Computed values

We ran r²SCAN on Mn2PI (space group Cm) and found that its calculated E_gap is 0.97 eV.
We ran MACE-MPA-0 (machine-learned potential) on Al2B2N3As (space group Amm2) and found that its mean atomic volume is 13.3 Å³/atom.
When RbAuSe (space group Cmcm) (+4.5% biaxial strain in the (001) plane) is calculated with GGA-PBEsol, the unit-cell parameter a is 7.066 Å, the length of lattice vector b is 8.734 Å, the lattice constant c is 6.577 Å, the D_calc is 5.914 g/cm^3, the mean NN distance is 2.786 Å and the min. Rb–1NN distance is 3.511 Å. In the lab, RbAuSe (Cmcm) shows a = 6.782, b = 8.332, c = 6.744 Å (diffraction, on the paper's own axes).
When GaAlPSb (space group R3m) (-1.5% biaxial strain in the (10-10) plane) is calculated with GGA-PBE, the mean atomic volume is 25.0 Å³/atom.
We ran PET-OMat-S (machine-learned potential) on Co2PdNi3 (space group P3m1) (-1.5% biaxial strain in the (0001) plane) and found that its strain-induced change in total energy is 7.125 meV/atom and its mean in-plane stress σ∥ (positive = tensile) is -6.731 GPa.
We ran SevenNet-l3i5+D3(BJ) (machine-learned potential) on Gd2O2Se (space group P-3m1) (+0.75% uniaxial strain along [0001]) and found that its strain-induced change in total energy is 0.409 meV/atom and its axial stress under uniaxial loading (tensile positive) is 0.977 GPa.
When B2 CsBr (+2.4% biaxial strain in the (110) plane, other dimensions held) is calculated with PET-OMAD-S (machine-learned potential) (remark: without LO-TO splitting), the highest phonon wavenumber at q = 0 (without LO–TO splitting) is 62 cm-1. When unstrained CsBr (Pm-3m) is measured, the highest zone-centre phonon is 76.39 cm⁻¹ (measured phonon dispersion).
We ran PBEsol+D3(BJ) on Mg3P2 (space group P-3m1) and found that its calculated minimum direct band gap is 1.952 eV. Experimentally, Mg3P2 (Ia-3) has a band gap of 1.6 eV (approximate value).